NbTaLi16P8O (space group R3, #146), +0.5% isotropic strain within the (0001) plane | HSE06@PBE | calculated direct gap E_g,dir: 2.600 eV
Cd2Mg2Se3Te (space group P3m1, #156), +2.4% isotropic strain within the (0001) plane | DFT-PBEsol | calculated direct gap E_g,dir: 0.859 eV
ZrTi3O8 (space group Cm) | DFT (LDA) | calculated direct gap E_g,dir: 2.999 eV
AlY2N3 (space group Immm, #71) | mBJ | calculated direct gap E_g,dir: 2.097 eV
A-type yttria | r2SCANh | calculated direct gap E_g,dir: 6.135 eV; vs expt.: Y2O3 (Ia-3): band gap = 5.5 eV
ZrGeO4 (space group I-4m2), at 6 GPa | DFT-PBE | calculated direct gap E_g,dir: 3.423 eV
Zn2Mg2SeTe3 (space group Pmm2, #25), [001]–[010] shear strain: +3.6% | PBE0@PBE | calculated direct gap E_g,dir: 2.739 eV
cubic perovskite KTO, uniaxial strain ∥ [111]: -4.5% | HSE06@PBE | calculated direct gap E_g,dir: 4.203 eV; vs expt.: unstrained KTaO3 (Pm-3m): smallest direct gap = 4.35 eV (single crystal, spectroscopic ellipsometry)
AgNaCl2 (space group R-3m, #166) | LAK | calculated direct gap E_g,dir: 3.458 eV
SnCdSiGeO7 (space group P1, #1), uniaxial strain ∥ [010]: -2.4% | DFT-r2SCAN | calculated direct gap E_g,dir: 3.266 eV
GaYN2 (space group P-4m2, #115), lattice parameters set to InGaN2 values | GW (G0W0 from PBE) | calculated direct gap E_g,dir: 2.740 eV
rhombohedral BTO (space group R3m, #160), +1.5% isotropic strain within the (0001) plane | GW (G0W0 from PBE) | calculated direct gap E_g,dir: 4.914 eV; vs expt.: unstrained BaTiO3 (P4mm): smallest direct gap = 3.05 eV (298 K, optical absorption)
Al2YScO6 (space group P-3m1, #164) | DFT-HSE06 | calculated direct gap E_g,dir: 5.996 eV
alpha-SnSe (space group Pnma), +1.5% shear strain between [001] and [100] | DFT-HSE06 | calculated direct gap E_g,dir: 1.147 eV; vs expt.: unstrained SnSe (orthorhombic layered Pmcn, Pnma): smallest direct gap = 1.05 eV (300 K, polarised white-light reflection/transmission)
AlB5N6 (space group P31m) | DFT-r2SCAN | calculated direct gap E_g,dir: 5.705 eV
SnTiHf2S8, 2D sheet, biaxial in-plane strain ε = +3.2% | DFT-HSE06 | calculated direct gap E_g,dir: 1.783 eV
Sn3ZrS4Se4 (space group P3m1, #156), (0001) in-plane biaxial strain of +2.4%, no out-of-plane cell relaxation | LAK | calculated direct gap E_g,dir: 1.419 eV
2H-SiC (space group P63mc), -1% uniaxial strain along [0001] | HSE06@PBE | calculated direct gap E_g,dir: 4.966 eV; vs expt.: unstrained SiC (cubic, F-43m): smallest direct gap = 6.0 eV (300 K)
cristobalite-type boron phosphate (space group I-4, #82), +1.6% isotropic strain within the (001) plane | PBEsol+D3(BJ) | calculated direct gap E_g,dir: 7.588 eV
TaVO5 (space group I4mm) | DFT-PBEsol (remark: doubtful: the gap is so narrow that the bands may be crossed or inverted) | calculated direct gap E_g,dir: 0.118 eV
SnSi5C6 (space group Cm, #8), -1.2% isotropic strain within the (001) plane | DFT-HSE06 | calculated direct gap E_g,dir: 3.553 eV
Zn2CdSeTe2 (space group Cm, #8) | DFT-PBEsol | calculated direct gap E_g,dir: 0.702 eV
ZnCdTe2 (space group P-4m2, #115), +1.2% isotropic strain within the (110) plane | DFT-r2SCAN | calculated direct gap E_g,dir: 1.250 eV
spinel sodium molybdate, uniaxial strain ∥ [001]: +1% | HSE06@PBE | calculated direct gap E_g,dir: 6.345 eV; vs expt.: unstrained Na2MoO4 (Fd-3m): optical gap = 4.57 eV (absorption edge from [F(R)hv]^2 plot, UV-Vis diffuse reflectance)